According to LDA, ScRbS₂O₈ (space group P3̄m1) (remark: without LO-TO splitting) has a highest-frequency Γ mode without LO–TO splitting of 1300 1/cm.

At the r²SCAN level, scandium orthoniobate (ScNbO₄) (space group C2/m) (remark: without LO-TO splitting) shows a highest-frequency Γ mode without LO–TO splitting of 865 1/cm.

At the r²SCAN level, Zn₂Cd₂S₃Se (space group Cmm2) (remark: without LO-TO splitting) shows a highest-frequency Γ mode without LO–TO splitting of 295 1/cm.

According to PET-MAD-S 1.6 (machine-learned potential), SnPb₃Se₂Te₂ (space group R3m) (remark: without LO-TO splitting) has a highest-frequency Γ mode without LO–TO splitting of 149 1/cm.

According to PBEsol, NiCoGe₂Si₂ (space group R3̄m) (remark: without LO-TO splitting) has a highest-frequency Γ mode without LO–TO splitting of 329 1/cm.

At the PBEsol level, RhMnTiGe (space group F4̄3m) (in the TiMnRhSn lattice) (remark: doubtful; without LO-TO splitting) shows a highest-frequency Γ mode without LO–TO splitting of 206 1/cm.

According to MACE-MPA-0 (machine-learned potential), magnesium germanium diphosphide (MgGeP₂) (space group I4̄2d) (remark: without LO-TO splitting) has a highest-frequency Γ mode without LO–TO splitting of 340 1/cm.

According to PBEsol, W₂MoTa (space group Fm3̄m) (remark: without LO-TO splitting) has a highest-frequency Γ mode without LO–TO splitting of 226 1/cm.

According to PET-OMat-S (machine-learned potential), TaZr3C2N2 (space group P-6m2) (remark: without LO-TO splitting) has a highest-frequency Γ mode without LO–TO splitting of 686 1/cm.

According to PBEsol, beta-Ga2O3 (space group C2/m) (remark: without LO-TO splitting) has a highest-frequency Γ mode without LO–TO splitting of 733 1/cm. In experiments on it, the highest zone-centre phonon is 767 cm⁻¹ (at room temperature, by Raman scattering, on a single crystal).

According to rVV10, GaInS₂ (space group R3m) (uniaxial [0001] strain of -1%) (remark: without LO-TO splitting) has a highest-frequency Γ mode without LO–TO splitting of 316 1/cm.

According to r²SCAN+D3(BJ), MgCaAsCl (space group R3̄m) (remark: without LO-TO splitting) has a highest-frequency Γ mode without LO–TO splitting of 302 1/cm.

At the PBEsol level, Zn₃Cd₂Se₅ (space group R3m) (in the Mg₂Zn₃Se₅ lattice) (remark: without LO-TO splitting) shows a highest-frequency Γ mode without LO–TO splitting of 243 1/cm.

According to r²SCAN, GaCuMg₂Se₄ (space group I4̄2m) (remark: without LO-TO splitting) has a highest-frequency Γ mode without LO–TO splitting of 304 1/cm.

According to HSE06, rutile TiO2 (space group P42/mnm) (remark: without LO-TO splitting) has a highest-frequency Γ mode without LO–TO splitting of 829 1/cm. Experiment gives it a highest zone-centre phonon of 828 cm⁻¹ (300 K, polarised Raman).

At the PBEsol level, Cu₂NiSr (space group R3̄m) (remark: without LO-TO splitting) shows a highest-frequency Γ mode without LO–TO splitting of 258 1/cm.

At the GFN1-xTB (tight binding) level, W3S8O (space group Cmmm) (remark: without LO-TO splitting) shows a highest-frequency Γ mode without LO–TO splitting of 582 1/cm.

According to r²SCAN, SnZnCa (space group P6₃mc) (under 0.5 GPa pressure) (remark: without LO-TO splitting) has a highest-frequency Γ mode without LO–TO splitting of 227 1/cm.

At the PBEsol level, NiPtFe (space group I4mm) (+2.4% equibiaxial strain in (110)) (remark: without LO-TO splitting) shows a highest-frequency Γ mode without LO–TO splitting of 273 1/cm.

At the PBEsol level, Pt₃Cu (space group Pmmm) (remark: without LO-TO splitting) shows a highest-frequency Γ mode without LO–TO splitting of 205 1/cm.

According to PET-OMat-S (machine-learned potential), CoHfSrAs₂ (space group I4̄m2) (remark: without LO-TO splitting) has a highest-frequency Γ mode without LO–TO splitting of 239 1/cm.

At the PBEsol level, PbHgF₆ (space group R3̄) (in the HgSnF₆ lattice) (remark: without LO-TO splitting) shows a highest-frequency Γ mode without LO–TO splitting of 499 1/cm.

At the r²SCAN level, Ru2Ni3Ag (space group P4/mmm) (remark: without LO-TO splitting) shows a highest-frequency Γ mode without LO–TO splitting of 255 1/cm.

According to SevenNet-l3i5 (machine-learned potential), CoMoNb₂ (space group P4/mmm) (uniaxial [001] strain of +2.4%) (remark: without LO-TO splitting) has a highest-frequency Γ mode without LO–TO splitting of 212 1/cm.

At the HSE06 level, Al2Hf2O7 (space group C2/m) (remark: without LO-TO splitting) shows a highest-frequency Γ mode without LO–TO splitting of 926 1/cm.

According to HSE06, HgZnAg₈Ca₂ (space group P6̄m2) (remark: without LO-TO splitting) has a highest-frequency Γ mode without LO–TO splitting of 209 1/cm.

According to rVV10, Hf2SnS2Se4 (space group P3m1) (+1.5% biaxial strain in the (0001) plane) (remark: without LO-TO splitting) has a highest-frequency Γ mode without LO–TO splitting of 297 1/cm.

At the PET-OMat-S (machine-learned potential) level, iron thiochromite (FeCr₂S₄) (space group C2/m) (remark: without LO-TO splitting) shows a highest-frequency Γ mode without LO–TO splitting of 397 1/cm. Experiment gives FeCr2S4 (cubic spinel, Fd-3m) a highest zone-centre phonon of 380 cm⁻¹ (single crystal, FIR reflectivity).

According to PBEsol, CaLiCO₃F (space group P6̄m2) (remark: without LO-TO splitting) has a highest-frequency Γ mode without LO–TO splitting of 1440 1/cm.

At the r²SCAN level, dipotassium selenide (K₂Se) (space group Pnma) (remark: without LO-TO splitting) shows a highest-frequency Γ mode without LO–TO splitting of 158 1/cm.

At the r²SCAN level, HgMgS₂ (space group R3̄m) (-0.5% equibiaxial strain in (0001)) (remark: without LO-TO splitting) shows a highest-frequency Γ mode without LO–TO splitting of 390 1/cm.

At the r²SCAN level, FeVO₃ (space group R3) (remark: doubtful; without LO-TO splitting) shows a highest-frequency Γ mode without LO–TO splitting of 577 1/cm.